At the PBE0 level, InAlN2 (R3m) (+1.6% uniaxial strain along [0001]) shows a calculated bandgap energy of 2.03 eV. Experimentally, Al0.5In0.5N (alloy, wurtzite, P63mc) has an optical gap of 2.56 eV (film, sputtered on sapphire, degenerate n-type 10^20-10^21 cm-3, Burstein-Moss shifted). According to DFT-LDA, BaFCl (F-43m, cubic) (P = 4 GPa) has a calculated bandgap energy of 6.04 eV. According to HSE06 hybrid DFT, zinc-blende SiSn has a calculated bandgap energy of 1.08 eV. At the PBE0@PBE level, AlAsO4 (I-4, tetragonal) shows a calculated bandgap energy of 6.98 eV. According to PBEsol+D3(BJ), Zn2SrGe2 (I4/mmm, tetragonal) has a calculated bandgap energy of 0.00 eV. In experiments on it, the band gap is 0 eV (metallic, no gap). According to r2SCAN meta-GGA, HgCdSTe (R3m, rhombohedral) (biaxially strained by +3% in the (0001) plane) has a calculated bandgap energy of 0.00 eV. At the HSE06@PBE level, Ge3Si3N8 (R3) (+1.5% shear strain between [0001] and [11-20]) shows a calculated bandgap energy of 4.57 eV. According to HSEsol, SnGeS4 (P-3m1, trigonal) has a calculated bandgap energy of 1.19 eV. At the DFT-LDA level, Al8Cu3Pt (C222, orthorhombic) (biaxially strained by -1.5% in the (001) plane) shows a calculated bandgap energy of 0.00 eV. At the PBE0@PBE level, tetragonal SnK2Br6 (biaxially strained by -1.2% in the (001) plane) shows a calculated bandgap energy of 3.35 eV. At the GW (G₀W₀@LDA) level, rock-salt NaI shows a calculated bandgap energy of 5.63 eV. Experimentally, it has a band gap of 5.96 eV (from Wannier series limit, n=1 and 2 lines, optical exciton series). According to B3LYP, ScGa2InN4 (P-42m, tetragonal) (ε_[100] = +2%, uniaxial) has a calculated bandgap energy of 3.33 eV. At the HSE06@PBE level, Mg4SSe3 (Pm, monoclinic) (ε_[001] = -1.2%, uniaxial) shows a calculated bandgap energy of 3.74 eV. According to RPBE, Rb2Se3 (Cmc21, orthorhombic) (ε_[010] = -2.25%, uniaxial) has a calculated bandgap energy of 0.71 eV. At the revPBE level, a sheet of GeBi2Te4 (+1.6% biaxial strain in its plane) shows a calculated bandgap energy of 0.32 eV. According to HSE06 hybrid DFT, Ti2CaSrO6 (P4/mmm, tetragonal) (in the SrCaHf2O6 lattice) has a calculated bandgap energy of 2.92 eV. According to DFT (PBEsol), Cd (Im-3m, cubic) has a calculated bandgap energy of 0.00 eV. When Cd (P63/mmc) is measured, the band gap is 0 eV (a metal, no gap). According to r2SCAN meta-GGA, ZrSnSe3 (R3m, rhombohedral) has a calculated bandgap energy of 0.34 eV. Experimentally, ZrSnSe3 (orthorhombic needle-like phase, Pnma) has a band gap of 1.0 eV (single crystal, 300 K, spectroscopic ellipsometry). At the HSE06@PBE level, PbF2 (Fm-3m) (-3% biaxial strain in the (111) plane) shows a calculated bandgap energy of 5.61 eV. Measurements on unstrained PbF2 (CaF2 type, Fm-3m) find a band gap of 5.0 eV (approximate). According to PBE0, h-ScN (from an initial WZ structure) has a calculated bandgap energy of 2.23 eV. Experiment gives ScN (Fm-3m) a band gap of 0.9 eV. At the DFT (PBEsol) level, Pd6GeSi2 (P-6, hexagonal) (biaxially strained by -3% in the (0001) plane) shows a calculated bandgap energy of 0.00 eV. At the DFT (PBE) level, TiLaO3 (I4/mcm, tetragonal) shows a calculated bandgap energy of 0.00 eV. Measurements on TiLaO3 (phase not stated) find a band gap of 0.2 eV (antiferromagnetic insulating state, below 125 K). According to PBE+D3, SnO2 (P3221, trigonal) has a calculated bandgap energy of 1.83 eV. When SnO2 (rutile, P42/mnm) is measured, the band gap is 3.7 eV. At the DFT (PBE) level, CoMnSc12Te4 (P-62m, hexagonal) shows a calculated bandgap energy of 0.00 eV. According to DFT-LDA, Ge7Si5 (Cm) (+1.5% shear strain between [001] and [010]) (remark: doubtful: the gap is so narrow that the bands may be crossed or inverted) has a calculated bandgap energy of 0.10 eV. At the HSE06@PBE level, CaHgAsI (Pmm2) shows a calculated bandgap energy of 1.81 eV. According to DFT (PBE), TiSiO4 (P2, monoclinic) (biaxially strained by +2.4% in the (001) plane) has a calculated bandgap energy of 3.69 eV. According to HSE06 hybrid DFT, WTiO5 (I4mm, tetragonal) (P = 12 GPa) has a calculated bandgap energy of 2.25 eV. According to DFT (PBEsol), Cu3Li3PAs (P3m1, trigonal) (ε = +2% along [1-100], all other strain components zero) has a calculated bandgap energy of 0.00 eV. At the LAK level, Na3SbO3 (I-43m, cubic) shows a calculated bandgap energy of 3.42 eV. At the revTPSS level, Ga3InSe2S2 (P3m1, trigonal) shows a calculated bandgap energy of 1.13 eV. According to HSE06@PBE, ZrHfGe2O8 (I-4, tetragonal) has a calculated bandgap energy of 6.09 eV.